Task: estimate the PBEsol result for a slab cut parallel to the (110) plane of ScPtSn (roughly 9 Å in thickness, outermost Pt sites occupied by Au).
Answer: work function Φ 4.25 eV

Task: estimate the TM result for Pt7Au2(0001) surface [P-31m] (13.7 Å thick).
Answer: work function Φ 5.77 eV

Q: What does r2SCAN give for Nb2Ni7(001) surface [C2/m] (5.9 Å thick)?
A: The work function Φ is 5.05 eV.

Task: estimate the PBEsol result for Heusler ErPd2In(110) surface (4.7 Å thick).
Answer: work function Φ 3.23 eV

Q: What does PBEsol give for Y2HfN3(001) surface [I4/mmm] (14.1 Å thick)?
A: The work function Φ is 1.61 eV.

Q: What does PBEsol give for the (100) surface of Sc2Au2Zn3 [C2/m] (13.2 Å film)?
A: The work function Φ is 3.75 eV.

Task: estimate the PBEsol result for Ca2LaGa6(10-10) surface [P6/mmm] (19.1 Å thick).
Answer: work function Φ 4.08 eV

Q: What does r2SCAN+rVV10 give for the (100) surface of La3Ni7Cu2 [C2/m] (12.3 Å film)?
A: The work function Φ is 3.47 eV.

Q: What does mBEEF give for an isolated sheet of TiTe2 [R-3m] (2-layer)?
A: The work function Φ is 5.13 eV.
Experimentally, TiTe2 (1T-CdI2 type, P-3m1) has a work function of 5.5 eV ((001) face, very-low-energy electron diffraction).

Task: estimate the r2SCAN+D3(BJ)+SOC result for Rh7In3(100) surface [C2/m] (13.7 Å thick).
Answer: work function Φ 4.66 eV

Task: estimate the HSE12s result for the (001) surface of NiCuAl [Cmcm] (9.5 Å film).
Answer: work function Φ 4.68 eV

Task: estimate the PBEsol result for CaCu2Si(10-10) surface [R-3m] (5.9 Å thick).
Answer: work function Φ 3.84 eV